First-principles data

Within PBEsol+D3(BJ), a 2D sheet of Al₄TeSeSO (remark: doubtful: it includes the strain energy of another functional's geometry) is found to have an enthalpy of mixing from the two-dimensional end members Al₄TeSeS₂ and Al₄TeSeO₂ of the same structure type of 25.59 meV per atom.

The (110) surface plane of PtCoGeSi [P4mm] (4.6 Å film) was studied in LDA (remark: doubtful: it includes the strain energy of another functional's geometry), where its surface energy equals 1.17 J/m^2.

A (101̄0) thin film of NiCu₂Al₃ (about 7 Å thick ({211} on the underlying cubic axes), with In for the outermost Al) was studied in PBE, where its DOS within ~0.2 eV of EF equals 0.382 states/eV per atom.

Experimentally, LaSi (Pnma) has a formation enthalpy of -130 kJ/mol (298 K). Within r2SCAN, FeB-type lanthanum monosilicide is found to have a heat of formation of -0.80 eV/atom.

Within PBEsol, the neutral V(Ti) defect (site 1 of 3) in Ti₃MoAl₈ [Imm2] (24-atom cell, from the pure elements) is found to have a ΔEf of 2.00 eV.

The (112̄0) surface plane of Ga₂Al₃As₄Sb [R3m] (8.1 Å film) was studied in MACE-MPA-0 (machine-learned potential), where its surface energy equals 0.55 J/m^2.

Experimentally, PbTe (Fm-3m) has a volume of 33.36 Å³/atom (120 K, diffraction). rocksalt lead(II) telluride was studied in GFN1-xTB (tight binding), where its volume per atom equals 30.1 Å3/atom.

Within PBEsol, a 2D sheet of HfTiSe₄ [C2/m] (3 layers) (remark: doubtful) is found to have a DOS within ~0.2 eV of EF of 0.182 states/eV per atom.

Within PBEsol, Nb2CrCo3 [P63/mmc] is found to have a DOS within ~0.4 eV of EF of 1.237 states/eV per atom.

The (112̄0) surface plane of CdZn₃S₂Se₂ [P3m1] (4.0 Å film) was studied in revPBE (remark: doubtful: it includes the strain energy of another functional's geometry), where its surface energy equals 0.19 J/m^2.

The neutral V(Si) defect (site 5 of 9) in Ge₅Si₉ [Cm] (42-atom cell, Si-rich) was studied in PET-OMat-S (machine-learned potential), where its ΔEf equals 2.66 eV.

Within HSE06, Al4P2AsSb [Cm] is found to have a calculated band gap Eg of 1.49 eV.

Na₂Bi₂S₃O [Imm2] was studied in PBE, where its volume per atom equals 22.3 Å3/atom.

Within PBEsol, K₂WBr₃Cl₃ [Fmm2] is found to have a calculated band gap Eg of 0.00 eV.

Within revPBE+D3(BJ), the (101̄0) surface plane of LiAgF₂ [R3̄m] (5.1 Å film) is found to have a calculated band gap Eg of 1.37 eV.

Within SevenNet-0 (machine-learned potential), the neutral V(O) defect (next to 1 Cd and 3 Rh) in ZnCdRh₄O₈ [F4̄3m] (28-atom cell, from the pure elements) is found to have a ΔEf of 2.62 eV.

A 2D sheet of PbZnSeTe [R3m] (1 layer) was studied in PBE+D3(BJ) (remark: doubtful), where its conduction band minimum below the vacuum level equals 4.31 eV.

Within PBEsol, a 2D sheet of MgCdI₄ is found to have a valence band maximum below the vacuum level of 6.29 eV.

Within PBEsol, BaSrGa₃Al [P3m1] is found to have a DOS within ~0.2 eV of EF of 0.559 states/eV per atom.

The (0001) surface plane of MnFe₂ [P3̄m1] (4.9 Å film) was studied in SevenNet-l3i5 (machine-learned potential), where its surface energy equals 1.82 J/m^2.

Measurements on MoTe2 (P63/mmc) find a band gap of 1.0 eV (indirect, bulk). Within LDA, 2H-molybdenum ditelluride [P6₃/mmc] is found to have a calculated largest spacing between adjacent energy levels near the Fermi level of 0.695 eV and a calculated energy gap between occupied and unoccupied states of 0.695 eV.

Within PBE, the (001) surface plane of copper (Cu) (10.7 Å film) is found to have a DOS within ~0.2 eV of EF of 0.293 states/eV per atom.

Within PBEsol, a neutral Mg vacancy (site 2 of 2) in Mg4GeSiO8 [P3m1] (28-atom cell) is found to have a cell spin magnetic moment of 2 μB and a max. atomic spin moment ms of 0.297 μB.

Mg₃ZnGe₂Si₂N₈ [P1] was studied in PBEsol+D3, where its average electron effective mass equals 0.27 m₀.

As measured, MgZn2O3 (alloy, P63mc) has a band gap of 3.99 eV (film, optical transmission). The neutral V(O) defect (site 2 of 6) in MgZn₂O₃ [Cm] (36-atom cell) was studied in HSE06, where its calculated largest spacing between adjacent energy levels near the Fermi level equals 2.762 eV and its calculated energy gap between occupied and unoccupied states equals 2.762 eV.

As measured, CaSi2 (R-3m) has a = 3.89, c = 30.5 Å (CaSi2 type). Within r2SCAN, 6R-calcium disilicide [R3̄m] is found to have a cell parameter a of 3.870 angstrom and a lattice parameter c of 30.33 angstrom.

Within r2SCAN, the Bi(Hf) defect in HfZr₃N₄ [Cmmm] (1 in 4) is found to have a cell parameter a of 6.520 angstrom, a unit-cell edge length b of 9.213 angstrom, a lattice parameter c of 3.257 angstrom, a ⟨dNN⟩ (dopant site, 6-fold coordination) of 2.394 angstrom and a relative variation of the volume per atom of 2.533 %.

Within PBEsol, P substituting for Ge (site 6 of 6) in SiGe [P1] (1 in 24) (remark: doubtful: it includes the strain energy of another functional's geometry) is found to have an energy of substitution of 0.18 eV.

TiTaSi₄ [P2/c] was studied in PBE (remark: doubtful: it includes the strain energy of another functional's geometry), where its heat of formation equals -0.51 eV/atom.

The neutral Al(Ga) defect (site 1 of 3) in In₂Ga₃Al₃N₈ [Pm] (32-atom cell, from the pure elements) was studied in PBE+D3(BJ) (remark: doubtful: it includes the strain energy of another functional's geometry), where its ΔEf equals -1.77 eV.

Within PBEsol, Hf₂TiIrSi₄ [Pm] is found to have a DOS within ~0.4 eV of EF of 0.471 states/eV per atom.

Within PBE, BaCa₂NSb [P4/mmm] is found to have a volume per atom of 27.1 Å3/atom.